Q: What does r2SCAN+rVV10 give for BaLaZn3 (Cmcm)?
A: The volume is 28 Å³ per atom.

Task: estimate the r2SCAN result for W3TcAs8 (C2/m).
Answer: volume 17 Å³ per atom

Task: estimate the r2SCAN result for chalcopyrite InGaP2 (I-42d).
Answer: volume 23 Å³ per atom

Task: estimate the r2SCAN+rVV10 result for TlZn2Cl5 (Fd-3m).
Answer: volume 27 Å³ per atom

Task: estimate the r2SCAN+U result for CoGeTeO6 (P-42_1m).
Answer: volume 11 Å³ per atom

Q: What does r2SCAN give for NaReN2 (P2_1/m)?
A: The volume is 11 Å³ per atom.

Experiment gives CuB2O4 (I-42d) a volume of 8.82 Å³/atom (diffraction).
Task: estimate the r2SCAN+U result for CuB2O4 (I-42d).
Answer: volume 9 Å³ per atom

Task: estimate the PBEsol result for Na3Sc8Zr3S16 (R3m).
Answer: volume 19 Å³ per atom

Q: What does HSE06+D3 give for BiCu4AsI4 (R3m)?
A: The volume is 26 Å³ per atom.

Task: estimate the HSE06+D3 result for GaAlTe2 (R3m).
Answer: volume 29 Å³ per atom

Task: estimate the r2SCAN+rVV10 result for TaVO4 (P-421m).
Answer: volume 11 Å³ per atom

Q: What does r2SCAN give for NaCu9 (P4/nmm)?
A: The volume is 14 Å³ per atom.

Task: estimate the r2SCAN result for WMo2B2 (Pmmn).
Answer: volume 11 Å³ per atom

Task: estimate the r2SCAN+rVV10 result for ordered Ga0.5Al1.5Te3 (P1).
Answer: volume 32 Å³ per atom

Task: estimate the r2SCAN result for Co2IrGe3As3 (Pc).
Answer: volume 16 Å³ per atom

Task: estimate the r2SCAN+rVV10 result for CuAl3PN5 (I-42m).
Answer: volume 10 Å³ per atom

Task: estimate the r2SCAN result for Cu2SiSe2S (Cc).
Answer: volume 19 Å³ per atom

Q: What does r2SCAN+rVV10 give for W3TeF16 (P-1) (no spin)?
A: The volume is 15 Å³ per atom.

Q: What does r2SCAN give for Na8Al6HSi6O26Br (P1)?
A: The volume is 15 Å³ per atom.

Task: estimate the r2SCAN+rVV10 result for CsAgHg2Si2Te6 (P-1).
Answer: volume 34 Å³ per atom

Task: estimate the r2SCAN result for CoScS (F-43m).
Answer: volume 14 Å³ per atom

Task: estimate the r2SCAN result for Y2Te3 (Fddd).
Answer: volume 35 Å³ per atom

Task: estimate the r2SCAN result for LiSrCaZnPN4 (P21).
Answer: volume 13 Å³ per atom

Task: estimate the r2SCAN+rVV10 result for La4Re6O19 (I23).
Answer: volume 13 Å³ per atom